Calculated properties

Q: What does DFT (PBEsol) give for CSi3 (P3m1) (-1.2% uniaxial strain along [0001])?
A: The volume is 14.4 Å3/atom.

Q: What does DFT (PBEsol) give for an isolated sheet of HfGe₃Se₆S₂?
A: The E_vac − EF is 5.84 eV.

Task: estimate the PET-MAD-S 1.6 (machine-learned potential) result for cubic niobium nitride.
Answer: GH 74.43 GPa, aggregate Young's modulus Y (VRH) 203.2 GPa, relative energy E_rel (reference: P63/mmc structure) 205.7 meV/atom, Poisson's ratio (Hill) 0.365, isotropic aggregate VP 6.527 km/s and aggregate shear-wave velocity VS 3.008 km/s
In experiments on NbN (Fm-3m), the shear modulus is 165 GPa (Voigt average of elastic constants measured by neutron scattering), the Young's modulus is 400 GPa (sound velocity) and the Poisson's ratio is 0.26 (sound velocity). In experiments on NbN (hexagonal epsilon-NbN, P63/mmc), the longitudinal speed of sound is 8.77 km/s (ceramic, 300 K, ultrasonic interferometry) and the transverse speed of sound is 4.91 km/s (ceramic, 300 K, ultrasonic interferometry).

Task: estimate the DFT (r2SCAN) result for Hf3Ta2S6Se4 (P3m1) (-1.2% biaxial strain in the (0001) plane).
Answer: calculated band gap 0.00 eV

Task: estimate the PET-OMat-S (machine-learned potential) result for KMgP (P4/nmm).
Answer: heat of formation -0.66 eV/atom

Q: What does DFT (PBEsol) give for an isolated sheet of molybdenum trioxide (MoO₃)?
A: The calculated band gap is 1.64 eV.

Q: What does PBE0@PBE give for orthorhombic germanium selenide?
A: The calculated band gap is 1.81 eV.
Experiment gives it a band gap of 1.08 eV (indirect).

Task: estimate the DFT (PBEsol) result for YAl₅N₆ (P2/m, monoclinic).
Answer: density 4.548 g/cm3, mean NN distance 2.037 angstrom, a-axis length 5.167 angstrom, unit-cell parameter b 2.980 angstrom, c-axis length 7.300 angstrom and conventional unit-cell parameter β 90.15 °

Task: estimate the DFT (PBEsol) result for Hf₂CoNi₃Si₄ (C222, orthorhombic).
Answer: net spin moment 0.08 μB per atom

Q: What does LDA+SOC give for SrZnSi₃ (I4mm, tetragonal) (at the lattice parameters of SrAuSi₃) (remark: doubtful)?
A: The mean density of states in a window of roughly ±0.2 eV centred on EF is 0.335 states/eV per atom.

Task: estimate the DFT (PBE) result for AlGe₂TaO₆ (Fm-3m, cubic).
Answer: calculated band gap 2.07 eV

Q: What does DFT (r2SCAN) give for MgZnO2 (R-3m)?
A: The static relative permittivity is 15.7.

Q: What does DFT (r2SCAN) give for Sr₂TiRuO₆ (I4/m, tetragonal) (under uniaxial strain of -1.5% in the [001] direction)?
A: The net spin moment is 0.20 μB per atom.

Task: estimate the DFT (r2SCAN) result for LaYPt₄Ga₄ (P4mm, tetragonal) (-1% biaxial strain parallel to (001)).
Answer: volume 18.7 Å3/atom

Q: What does PBE+D3(BJ) give for ordered InSe₀.₇₅S₀.₂₅ (P3m1, trigonal) (-1% biaxial strain parallel to (0001))?
A: The lattice strain perpendicular to the (0001) planes is 0.771 %.

Q: What does DFT (LDA) give for ordered Ga₀.₅Al₁.₅O₃ (Cm, monoclinic) (remark: doubtful: it includes the strain energy of another functional's geometry)?
A: The heat of formation is -2.92 eV/atom.